Calculated properties

GaIn4As5 [Imm2]
functional: r2SCAN meta-GGA
ρ_calc: 5.501 g/cm3
average distance from each atom to its closest neighbor: 2.569 Å
a-axis length: 4.252 Å
b-axis lattice constant: 21.30 Å
unit cell dimension c: 6.025 Å
mean As–neighbor distance (4 nearest neighbors): 2.609 Å

Hf8Ag2CuNi [I4/mmm]
functional: DFT (PBEsol)
S-wave velocity of the polycrystalline material: 2.153 km s⁻¹
Debye temperature ΘD from the average sound velocity: 269.3 K

CuSiS3 [C2/m]
functional: EV93
net magnetization: 0.14 μB/atom

Zr3S5Te [P3m1], +3% uniaxial strain along [11-20], other dimensions held
functional: LDA+SOC
density of states N(E) averaged over approximately EF ± 0.2 eV: 0.210 states/eV per atom

Nb3Hg [Pm-3n]
functional: DFT (PBEsol)
volume per atom: 17.9 Å3/atom

orthorhombic platinum monogermanide
functional: DFT (PBEsol)
E_f: -0.51 eV per atom
expt.: formation enthalpy = -91 kJ/mol (by direct synthesis calorimetry)

BaRh2Zn3 [P6/mmm]
functional: r2SCAN+SOC
volume per atom: 18.9 Å3/atom

BeCd2O3 [Imm2], ε_biax = -2.4% in the (001) plane, all other strains zero
functional: DD-RSH-CAM
theoretical bandgap: 3.01 eV